Computed values

With SCAN+rVV10, we obtain for CsSiS3 (space group P-1) an electron band mass of 0.87 m_0.

Calculations on Zr5NbN5 (space group C2/m) with r2SCAN yield a volume of 12.9 Å^3/atom.

In experiments on Pt3V (phase not stated), the ordered moment is 1 μB (for V, 1.7 K, atomically ordered). Calculations on D022 Pt3V (FM ordering) with TM yield a DOS near E_F (about ±0.4 eV) of 0.895 states/eV per atom, a spin polarization P close to the Fermi level of 26.10 % and a largest on-site spin moment of 0.710 Bohr magnetons.

Calculations on carbon ditelluride (CTe2) (space group P42/mnm) (pressure: 0.5 GPa) with r2SCANh yield a computed minimum direct band gap of 1.453 eV.

Calculations on ordered Al0.5Ga0.5P0.75As0.25 (space group P3m1) with PBEsol+D3(BJ) (remark: doubtful: it includes the strain energy of another functional's geometry) yield an E_f of -0.38 eV atom⁻¹.

Calculations on PtPd2CoTe6 (space group R-3) with r2SCAN yield an E_f of -0.26 eV atom⁻¹.

With optPBE-vdW, we obtain for ordered La2Sn0.5Si0.5Ge2 (space group P4/m) (remark: doubtful) a DOS near E_F (about ±0.2 eV) of 0.474 states/eV per atom.

With PET-MAD-S 1.6 (machine-learned potential), we obtain for MgHF (space group Ima2) an E_f of -2.02 eV atom⁻¹.

Calculations on Pt2HfNbSe8 (space group C2/m) with rVV10 yield a DOS near E_F (about ±0.4 eV) of 0.338 states/eV per atom, an isotropic shear modulus μ (Hill approximation) of 25.14 GPa, an isotropic Young's modulus in the Voigt–Reuss–Hill (VRH) scheme of 62.82 GPa and a VRH Poisson's ratio of 0.249.

With HSE06, we obtain for BiScO4 (space group Cmmm) a unit-cell parameter a of 6.720 Å, a lattice constant b of 6.988 Å, a c lattice constant of 3.271 Å, a density ρ of 6.874 g/cc, a ⟨d_NN⟩ of 2.080 Å and a d_min(O–first shell) of 2.045 Å.

Experiment gives unstrained Cr2Se3 (R-3) an ordered moment of 2.6 μB (for Cr, 6.5 K, quoted from the magnetic structure study of Adachi et al.). Calculations on rhombohedral chromium sesquiselenide (-2% (0001) biaxial strain) with optB86b-vdW yield a DOS near E_F (about ±0.2 eV) of 0.240 states/eV per atom, a spin polarization P close to the Fermi level of 65.62 % and a largest on-site spin moment of 2.981 Bohr magnetons.

With r2SCAN, we obtain for Ag2MgSiTeSe3 (space group Cm) an electron band mass of 0.16 m_0.

With rev-vdW-DF2, we obtain for Ta2PdS6 (space group C2/m) (+1.5% biaxial strain in the (001) plane, other dimensions held) a DOS near E_F (about ±0.2 eV) of 0.105 states/eV per atom.

With MACE-MPA-0+D3(BJ) (machine-learned potential), we obtain for TaBiCa2O6 (space group C2/m) an E_f of -2.77 eV atom⁻¹.

Experiment gives unstrained PdMn (Pm-3m) a volume of 15.63 Å³/atom (diffraction). Calculations on CsCl-type PdMn (-1% (111) biaxial strain) with SevenNet-l3i5 (machine-learned potential) (remark: not the ground state) yield a volume of 15.1 Å^3/atom.

With HSE06, we obtain for IrRbPO6 (space group P312) a computed E_g of 0.00 eV.